formula & symmetry & method & remark & volume [Å³/atom] & experiment \\
\hline
tetragonal Pt₄TiPd₃Si₂Ge₂ & I4mm, tetragonal & PBEsol & - & 15.3 & - \\
tetragonal barium scandium tantalum oxide Ba₂ScTaO₆ & P4/mmm, tetragonal & HSE06 & - & 13.9 & - \\
monoclinic Ba₄Mg₄Si₃Ge & Pm, monoclinic & r2SCAN & - & 27.9 & - \\
monoclinic Ga₂Sc₃AlN₄P₂ & Cm, monoclinic & PET-OMAD-S (machine-learned potential) & - & 15.5 & - \\
orthorhombic Pd-Ag-Au-Zn compound Pd₄AgAu₃Zn₂ & Amm2, orthorhombic & PET-OMAD-S (machine-learned potential) & - & 15.1 & - \\
orthorhombic BaZn₂Ge₂O₇ & Cmcm, orthorhombic & r2SCAN & - & 15.2 & - \\
trigonal Zr-Nb-Mn compound ZrNbMn₄ & P3̄m1, trigonal & PBEsol & - & 13.2 & - \\
orthorhombic Ni-Pt-Cu compound NiPt₇Cu & Imm2, orthorhombic & PBEsol & - & 14.2 & - \\
rhombohedral V-Cr-Pd compound V₃Cr₃Pd₂ & R32, rhombohedral & rev-vdW-DF2 & doubtful & 13.0 & - \\
rhombohedral platinum aluminum silicide Pt₆Al₈Si & R3̄, rhombohedral & HSE06 & - & 15.8 & - \\
tetragonal Li-Zn-Sc-Ni compound Li₃ZnSc₈Ni₄ & I4/mmm, tetragonal & PBEsol & - & 17.4 & - \\
monoclinic Ga₄N₂PAs & Cm, monoclinic & MACE-MPA-0 (machine-learned potential) & - & 16.7 & - \\
trigonal zirconium titanium tungsten telluride ZrTiWTe₆ & P312, trigonal & r²SCAN+rVV10 & - & 27.7 & - \\
tetragonal zirconium niobium antimonide Zr₂NbSb & P4/mmm, tetragonal & N12 & - & 20.4 & - \\
monoclinic rubidium copper zirconium sulfide Rb₂Cu₂ZrS₄ & C2/m, monoclinic & PBEsol & - & 21.1 & - \\
hexagonal Ba-Mg compound BaMg₃ & P6₃/mmc, hexagonal & SevenNet-0 (machine-learned potential) & - & 32.7 & - \\
monoclinic indium gallium aluminum oxide InGaAl₃O₈ & Cm, monoclinic & PBEsol & - & 10.4 & - \\
triclinic Al₈C₂S₅O₃ & P1, triclinic & MACE-MPA-0 (machine-learned potential) & - & 16.4 & - \\
rhombohedral cobalt(II) selenide & R3̄m, rhombohedral & rVV10 & - & 19.0 & CoSe (P63/mmc): volume = 15.12 Å³/atom (diffraction) \\
monoclinic Ga₃AlP₂Sb₂ & Pm, monoclinic & HSE06 & - & 24.3 & - \\
gadolinium aluminate perovskite & Pnma, orthorhombic & SevenNet-l3i5 (machine-learned potential) & - & 10.7 & volume = 10.38 Å³/atom (295 K, diffraction) \\
Cs2AgRhF6 & Fm-3m & r2SCAN & - & 17.3 & - \\
ScTi3Co6Ni2 & R3m & SevenNet-l3i5 (machine-learned potential) & - & 12.6 & - \\
cubic rubidium niobium iodide Rb₂NbI₆ & Fm3̄m, cubic & PET-OMAD-S (machine-learned potential) & - & 39.2 & - \\
Ba2Sr3Pd & Immm & PBEsol & - & 47.3 & - \\
monoclinic lithium thallium bromide Li₃Tl₂Br₅ & C2/m, monoclinic & PBEsol & - & 26.6 & - \\
orthorhombic TaSiGe & Fmm2, orthorhombic & HSE06 & - & 15.2 & - \\
rutile magnesium fluoride & P4₂/mnm, tetragonal & PBEsol & - & 11.0 & volume = 10.88 Å³/atom (diffraction) \\
PtCoNiCu3 & Cm & EAM (force field) & - & 11.6 & - \\
triclinic SrAs₂S₄ & P1, triclinic & HSE06 & - & 26.7 & - \\
hexagonal potassium zinc phosphide KZnP & P6̄m2, hexagonal & r2SCAN & - & 24.3 & KZnP (P63/mmc): volume = 24.48 Å³/atom (diffraction) \\
tetragonal silver tantalum niobium oxide Ag₂TaNbO₆ & P4/mmm, tetragonal & HSE06 & - & 12.4 & - \\